Computed values

A15 Ti3Ir, +2.25% [110] uniaxial strain, lateral dimensions fixed; revTPSS (remark: doubtful: the cells may differ in a second way, such as a distortion that only some of them made, so their differences needn't come from the stated change); density of states within about 0.2 eV of the Fermi level: 1.330 states/eV per atom
In2Ga4Te5Se (Cm), under biaxial strain of +3% in the (010) plane; rev-vdW-DF2; theoretical band gap: 0.60 eV
MgHg6Se5Te2 (R3m); DFT-HSE06; theoretical band gap: 0.00 eV
Sc3Sb2Te (C2/m), C2/m configuration; MACE-MPA-0 (machine-learned potential); shear modulus (Hill average): 39.57 GPa; Young's modulus (Hill average): 98.11 GPa; highest zone-centre vibration of the computed cell: 197.1 cm⁻¹; energy relative to the Immm order: -1.481 meV/atom; Poisson's ratio (Hill average): 0.240; longitudinal speed of sound in a polycrystal: 4.604 km/s
Cd4SSe2Te (P4/mmm); DFT-HSE06; theoretical band gap: 0.00 eV
Fe-Co-Pd compound Fe5CoPd4 (Cmmm); DFT-r2SCAN; magnetic moment: 1.81 μB/atom
Nb4B2SnSe (P-6m2); DFT-r2SCAN; density of states within about 0.2 eV of the Fermi level: 0.357 states/eV per atom
1T-platinum diselenide (P-3m1), under biaxial strain of +1.5% in the (0001) plane; r²SCAN+D3(BJ); lowest optical phonon at the zone centre (negative if imaginary): 171.2 cm⁻¹
chromium(III) telluride (Cr2Te3) (R-3); PBEsol+SOC; magnetic moment: 1.22 μB/atom [lab value: Cr2Te3 (P-31c): net moment = 0.8 μB/atom (from magnetisation measurements)]
TiNiGeSi (Pmn2_1); DFT-HSE06; theoretical band gap: 0.00 eV
Sn2Ge3Se2Te3 (Imm2); DFT-r2SCAN; formation energy: -0.14 eV/atom
C6H4ClN3 (P-1), external pressure of 1.5 GPa; optPBE-vdW; electron effective mass: 3.44 m_e
lithium copper zirconium telluride (LiCu3ZrTe4) (P-43m), shear strain of +3.6% between the [001] and [110] directions; DFT-PBEsol; median energy of the optical transitions: 3.663 eV; energy relative to the unstrained cell: 1.440 meV/atom; shear stress: 0.510 GPa
Ir-Pt-Al compound Ir3Pt2Al5 (P4/mmm), under biaxial strain of -2% in the (001) plane; DFT-r2SCAN; lattice constant a: 2.871 Å; lattice constant c: 16.59 Å; density: 13.38 g/cm³; mean distance to the nearest neighbour: 2.601 Å; shortest distance from Pt to its first shell of neighbours: 2.658 Å; longest distance from Pt to its first shell of neighbours: 3.433 Å
sodium manganese arsenide (NaMnAs2) (I4/mmm), external pressure of 1.5 GPa; GAM; theoretical band gap: 0.00 eV
body-centered cubic niobium metal; PBEsol+SOC; volume: 17.8 Å³/atom [lab value: volume = 18.56 Å³/atom (diffraction)]
Rh-Cu compound RhCu5 (C2/m); TM; density of states within about 0.2 eV of the Fermi level: 0.501 states/eV per atom
Cd2Au2AsSb (P3m1); DFT-PBEsol; theoretical band gap: 0.00 eV
Ti4MoC2N3 (R3m); DFT-PBEsol; volume: 9.6 Å³/atom
Pd-Hf-Pb compound Pd9HfPb2 (P-3m1); mBEEF (remark: doubtful: it includes the strain energy of another functional's geometry); formation energy: -0.52 eV/atom
Ba2Lu2S5 (Ima2); DFT-r2SCAN; volume: 29.5 Å³/atom
hexagonal GdPdAl; LDA+U; density of states within about 0.2 eV of the Fermi level: 0.678 states/eV per atom; spin polarisation near the Fermi level: 7.86 %; largest spin moment on one atom: 6.952 μB
UGa2 (P6/mmm); DFT-r2SCAN (remark: doubtful: the cell's symmetry or starting geometry may have kept it from a lower structure); density of states within about 0.2 eV of the Fermi level: 0.806 states/eV per atom; mean Fermi velocity: 4.087 10⁵ m/s; spin polarisation near the Fermi level: 29.54 %; largest spin moment on one atom: 2.688 μB [lab value: ordered moment = 3 μB (for U, neutron diffraction)]
C20H18 (C2); PBE0; theoretical smallest direct gap: 4.846 eV